DFT results

When Ti2SiC MAX phase is calculated with r²SCAN, the energy of formation is -0.9 eV per atom.
When orthorhombic Sr2Si is calculated with r²SCAN, the energy of formation is -0.5 eV per atom. In the lab, it shows a formation enthalpy of -119.1 kJ/mol (powder, 298 K, Knudsen effusion mass spectrometry and weight loss).
We ran r²SCAN on Na2MnTiS4 (space group P2/m) and found that its energy of formation is -1.4 eV per atom.
We ran HSE on Hf3GeO8 (space group I-42m) and found that its energy of formation is -3.1 eV per atom.
We ran r²SCAN on MgCd2S3 (space group Cmc21) and found that its energy of formation is -1.1 eV per atom.
We ran r2SCAN+rVV10 on Ga2AlAsS3 (space group Cm) and found that its energy of formation is -0.8 eV per atom.
When Ni2V2O7 (space group P21/c) is calculated with r2SCAN+U, the energy of formation is -2.0 eV per atom.
When Sc4MgGa3 (space group R-3m) is calculated with r²SCAN, the energy of formation is -0.5 eV per atom.
We ran r²SCAN on SrAu3Ga4 (space group P4/mmm) and found that its energy of formation is -0.5 eV per atom.
We ran r²SCAN on BaMn2As2 (space group I4/mmm) and found that its energy of formation is -1.0 eV per atom.
We ran r2SCAN+U on fresnoite-type Ba2VSi2O8 and found that its energy of formation is -3.2 eV per atom.
When calcite-type FeBO3 (space group R-3c) is calculated with r2SCAN+U, the energy of formation is -2.2 eV per atom.